crystal, space group, system, method, remark, result, observed
Ba4Nb2WO12, "R3m, no. 160", -, r2SCAN meta-GGA, -, nearest neighbours (W–O) 1.81 Å; nearest neighbours (Nb–O) 1.85 Å; nearest neighbours (Ba–O) 2.73 Å, -
marcasite FeTe2, Pnnm, holes, r2SCAN + spin-orbit coupling, "The undoped crystal's own electrons and holes change the coefficient by 10 μV/K or more up to 10¹⁹ per cm³ at 600 K and up to 10²⁰ at 900 K, and the second set's often at heavier doping and lower temperature too. Those values hang on the gap, and on giving electrons and holes the same relaxation time. r2SCAN usually makes a gap too narrow", highest power factor over relaxation time (300 K) 5.1 ×10¹⁰ W/(m K² s); highest power factor over relaxation time (600 K) 13 ×10¹⁰ W/(m K² s); highest power factor over relaxation time (900 K) 22 ×10¹⁰ W/(m K² s), -
Zr2Fe3Ge, P63/mmc, -, GGA-PBEsol, -, "electron phonon coupling lambda (carriers by spin, minority) 0.28; transport electron phonon coupling (carriers by spin, minority) 0.29", -
Al7C3N3, "P63mc, no. 186", -, r2SCAN meta-GGA, -, mean on site force constant (Al) 284 N/m; mean on site force constant (C) 341 N/m; mean on site force constant (N) 277 N/m, -
La2Cu(SeO3)4, P21/c, -, r2SCAN meta-GGA, -, "rms displacement at 298 K (Se, a) 0.101 Å; rms displacement at 298 K (Se, b) 0.132 Å; rms displacement at 298 K (Se, c) 0.091 Å; rms displacement at 298 K (O, a) 0.150 Å; rms displacement at 298 K (O, b) 0.157 Å; rms displacement at 298 K (O, c) 0.106 Å", -
SnV4S8, "F-43m, no. 216", -, r2SCAN+U and PBEsol+U, -, electronic permittivity 11.2; ionic permittivity 2.16; refractive index 3.35; birefringence 0.082; reflectance below the gap 0.292; electronic polarisability 47.3 Å³ per formula unit, -
o-SiP, -, -, r2SCAN and r2SCAN+rVV10, -, refractive indices for light polarised (along a) 3.113; refractive indices for light polarised (along b) 3.001; refractive indices for light polarised (along c) 2.577, -
LaMg2VN4, "Pmn21, no. 31", -, r2SCAN meta-GGA, -, formation energy -1.3 eV/atom, -
ordered Ba3As0.5P1.5, "R3, no. 146", mobile electrons, r2SCAN + spin-orbit coupling, -, highest power factor over relaxation time (300 K) 2.3 ×10¹⁰ W/(m K² s); highest power factor over relaxation time (600 K) 6.0 ×10¹⁰ W/(m K² s); highest power factor over relaxation time (900 K) 11 ×10¹⁰ W/(m K² s), -
VCoAs, Pnma, at 600 K, r2SCAN meta-GGA, -, lattice thermal conductivity (a) 6.9 W/(m K); lattice thermal conductivity (b) 7.5 W/(m K); lattice thermal conductivity (c) 7.7 W/(m K), -
Rb2SnO2, "P212121, no. 19", -, r2SCAN meta-GGA, -, static dielectric constant 9, -
ZnMn3Fe8O16, R3m, -, r2SCAN+U, -, magnetisation 0.94 T, -
pyrostilpnite Ag3SbS3, -, positive charge carriers (holes), r2SCAN + spin-orbit coupling, -, Seebeck coefficient at 300 K (doping 1e+18 per cm³) 645 μV/K; Seebeck coefficient at 300 K (doping 1e+19 per cm³) 447 μV/K; Seebeck coefficient at 300 K (doping 1e+20 per cm³) 255 μV/K; Seebeck coefficient at 300 K (doping 1e+21 per cm³) 80 μV/K, -
hexagonal Li2O2, -, -, r2SCAN meta-GGA, -, mean linear thermal expansion at 300 K 26.0 ppm/K; fully quasi harmonic thermal expansion at 300 K 30.0 ppm/K; mean Gruneisen parameter at 300 K 1.55; thermal pressure at 300 K 5.9 MPa/K; zero point swelling 2.33 % of volume; volume at 300 K 8.25 Å³/atom, volume = 8.37 Å³/atom (diffraction)
LiGaSiO4, Pna21, -, r2SCAN meta-GGA, -, refractive indices for light polarised (along a) 1.634; refractive indices for light polarised (along b) 1.607; refractive indices for light polarised (along c) 1.631, -
Ba2SrTi3O9, "Cmm2, no. 35", mobile electrons, r2SCAN + spin-orbit coupling, -, Seebeck coefficient at 900 K (doping 1e+18 per cm³) -678 μV/K; Seebeck coefficient at 900 K (doping 1e+19 per cm³) -480 μV/K; Seebeck coefficient at 900 K (doping 1e+20 per cm³) -285 μV/K; Seebeck coefficient at 900 K (doping 1e+21 per cm³) -118 μV/K, -